formula	symmetry	observed	functional	heat of formation [eV atom⁻¹]
LuScSb2	R-3m	-	r2SCAN	-1.16
TaWCr	Imma	-	PBEsol	-0.01
AgCd2AlTe4	I-4	-	r2SCAN	-0.50
Be2TaN3	Cc	-	r2SCAN	-1.21
NbRuP	F-43m	-	HSE06	-0.81
Ti3Ge	Pm-3m	-	r²SCAN+rVV10	-0.43
magnesium thioaluminate	Cmcm	-	r2SCAN	-1.36
Dy4VMn3B16	Pm	-	r2SCAN	-0.71
SrNb2N4	P2_1/m	-	HSE06	-1.09
Na2LiAu2Sn2	P-4m2	-	r2SCAN	-0.34
Sc2SbTe	Pmma	-	r²SCAN+rVV10	-1.28
CuMg5O6	C2	-	r²SCAN+U	-2.66
Li2GeP2	I-42d	-	r²SCANh	-0.46
Al2TiV2O10	P21/m	-	r²SCAN+U	-2.86
neodymium mononitride	P6_3mc	NdN (rock salt, Fm-3m): formation enthalpy = -327 kJ/mol	LDA	-1.51
Sr2PtAs2	Cmc2_1	-	r²SCAN+rVV10	-1.18
tungsten monophosphide	I4_1md	-	r2SCAN	-0.41
Sc3ZrN4	R-3m	-	r2SCAN	-2.15
Mg3MoO6	R3	-	HSE06	-2.45
BaAg2O2	I4_1/amd	-	r2SCAN	-1.28
TiIrSbO6	P4_2nm	-	r2SCAN	-1.90
SrCu4Zn2	Pnma	-	r2SCAN	-0.08
WMo	Fd-3m	-	r2SCAN	0.00
Ag2Mg2CdTe4	C2/m	-	r²SCAN+rVV10	-0.51
VWMo	P3m1	-	revTPSS	-0.10
Sc3Zr2N5	C2/m	-	r2SCAN	-2.13
AgCuHgZnBr6	C2	-	r²SCANh	-0.69
Ba2Zn5O7	Cmc2_1	-	r2SCAN	-1.92
CrVO3	R3c	-	r²SCAN+U	-2.44
KVWO6	Cc	-	r2SCAN	-2.44
Ti6Ru6GeAsP4	P-62m	-	r²SCAN+rVV10	-0.99
tungstic oxide	Fd-3m	WO3 (P21/c): formation enthalpy = -842.9 kJ/mol, or -2.184 eV/atom	r²SCAN+U	-2.15